Comparing methods with experiment: volume

B2 CoBe: calculated: r2SCAN 8.52 Å³/atom; PET-OMat-S (machine-learned potential) 8.701 Å³/atom; PBEsol 8.445 Å³/atom; LDA 8.147 Å³/atom; PBE 8.704 Å³/atom; MACE-MPA-0 (machine-learned potential) 8.655 Å³/atom; revTPSS 8.44 Å³/atom; rev-vdW-DF2 8.584 Å³/atom | experiment: 8.85 Å³/atom (diffraction)
Li6Sr3Ta2O11 (Pmma): calculated: r2SCAN 11.63 Å³/atom | experiment: 11.71 Å³/atom (298 K, diffraction)
Zr2Ni12P7 (P-6): calculated: PBE 11.95 Å³/atom; r2SCAN 11.75 Å³/atom | experiment: 11.93 Å³/atom (diffraction)
Cs2HfI6 (Fm-3m): calculated: PBEsol 42.49 Å³/atom; r2SCAN 45.63 Å³/atom; HSE06 47.06 Å³/atom; MACE-MPA-0 (machine-learned potential) 48.28 Å³/atom; LDA 39.54 Å³/atom; HISS 45.63 Å³/atom; PBE 48.1 Å³/atom; PET-OMAD-S (machine-learned potential) 42.25 Å³/atom | experiment: 43.46 Å³/atom (diffraction)
TiC5H5Cl3 (P21/m): calculated: r²SCAN+rVV10 13.89 Å³/atom; r²SCAN+D3(BJ) 14.07 Å³/atom; PET-OMat-S+D3(BJ) (machine-learned potential) 14.09 Å³/atom; rVV10 13.94 Å³/atom; HSE06+D3(BJ) 13.98 Å³/atom | experiment: 14.71 Å³/atom (296 K, diffraction)
PdSn3 (Cmce): calculated: r2SCAN 22.96 Å³/atom; r²SCAN+rVV10 22.58 Å³/atom; SevenNet-0 (machine-learned potential) 23.8 Å³/atom; PET-OMat-S (machine-learned potential) 23.7 Å³/atom; PBEsol 22.32 Å³/atom; PBE 23.66 Å³/atom | experiment: 22.60 Å³/atom (diffraction); 22.45 Å³/atom (diffraction)
CaHI (P4/nmm): calculated: optB86b-vdW 23.16 Å³/atom; HSE06+D3 22.07 Å³/atom; r²SCAN+rVV10 23.42 Å³/atom; r2SCAN 24.51 Å³/atom; PET-OMat-S+D3(BJ) (machine-learned potential) 22.54 Å³/atom; rev-vdW-DF2 23.24 Å³/atom; r²SCAN+D3(BJ) 23.44 Å³/atom; vdW-DF-cx 22.85 Å³/atom | experiment: 24.70 Å³/atom (diffraction)
UAs2 (P4/nmm): calculated: PBE 21.19 Å³/atom; MACE-MPA-0 (a learned potential that was trained on PBE), at its own relaxed structure and not DFT's 21.19 Å³/atom; PBE0 22.04 Å³/atom; vdW-DF-cx 20.43 Å³/atom; HSE06 22.01 Å³/atom; r2SCAN 21.91 Å³/atom; PBEsol 20.17 Å³/atom; LDA 19.76 Å³/atom | experiment: 21.15 Å³/atom (diffraction)